Computed values

According to PET-OMAD-S (machine-learned potential), O3-NaCoO2 (R-3m) has a volume of 9.3 Å³ per atom.
At the r2SCAN+rVV10 level, SrSnGe (P-6m2) shows a density of states within about 0.2 eV of the Fermi level of 0.414 states/eV per atom, a mean Fermi velocity of 7.349 10⁵ m/s, a Drude plasma energy (mean over directions) of 4.963 eV, a Drude plasma energy (in the basal plane) of 5.495 eV, a Drude plasma energy (along c) of 3.672 eV and a resistivity times mean free path, ρλ (mean over directions) of 17.20 10⁻¹⁶ Ω m².
According to GGA-PBEsol, rhombohedral VZrC2 (R-3m, No. 166) has a resistivity from phonons at 300 K (in the basal plane) of 43.12 μΩ cm, a resistivity from phonons at 300 K (along c) of 27.73 μΩ cm, an electron-phonon coupling constant λ of 0.656 and an electrons' mean free path at 300 K of 3.340 nm.
At the PET-MAD-S 1.6 (machine-learned potential) level, tetragonal In2AlAs2Sb (I-4m2, No. 119) shows an energy of formation of -0.36 eV per atom.
At the r²SCAN level, tetragonal GaAlN2 (P4/mmm, No. 123) ([001] axis strained uniaxially by -1%) shows a theoretical smallest direct gap of 2.848 eV.
According to GGA-PBEsol, cubic La3ScAs4 (Pm-3m, No. 221) has an energy of formation of -1.40 eV per atom.
According to MEAM (force field), Ag (Fm-3m) has a volume of 16.9 Å³ per atom. In experiments on Ag (Fm-3m), the volume is 16.87 Å³/atom (diffraction).
At the DFT-LDA level, cubic ZrNi2Al (Fm-3m, No. 225) shows a volume of 13.5 Å³ per atom.
According to GGA-PBEsol, SiSn (P-6m2) (+0.75% biaxial strain in the (0001) plane) has a volume of 27.1 Å³ per atom.
According to r²SCAN, InB2N2P (P3m1) has a hole mass (harmonic mean over directions) of 0.320 m_e.
At the DFT-LDA level, hexagonal beryllium (P6_3/mmc, No. 194) (under an applied pressure of 5 GPa) shows a resistivity times mean free path, ρλ (along c) of 25.38 10⁻¹⁶ Ω m².
At the GGA-PBEsol level, Mg3In2 (R-3m) shows a volume of 23.1 Å³ per atom.